Compound  Space group  Functional  Static relative permittivity  expt.
monoclinic Zn2(SeO4)(TeO3)  P21  r²SCAN  9.9  -
rhombohedral CdTiO3  -  r²SCAN  20.6  static permittivity 27 (powder, in the basal plane, infrared reflectance)
orthorhombic Sn(AsO4)F  Pnma  r²SCAN  7.0  -
sillimanite-type LiZn(SO4)F  -  r²SCAN  8.1  -
monoclinic NaY(PO4)F  C2/m  r²SCAN  10.0  -
orthorhombic Zn2PdO4  Imma  r²SCAN  12.1  -
tetragonal BaSr2CrO5  I4/mcm  r2SCAN+U and HSE06  21.8  -
triclinic CuZn2WO6  P1  r2SCAN and HSE06  28.9  -
rhombohedral Ba3WO6  R-3  r²SCAN  16.8  -
rhombohedral CsReF6  R-3  r2SCAN and HSE06  4.8  -
cubic In7RhGeO8  F-43m  r²SCAN  16.5  -
alpha-Cu(NO3)2  -  r2SCAN and HSE06  4.3  -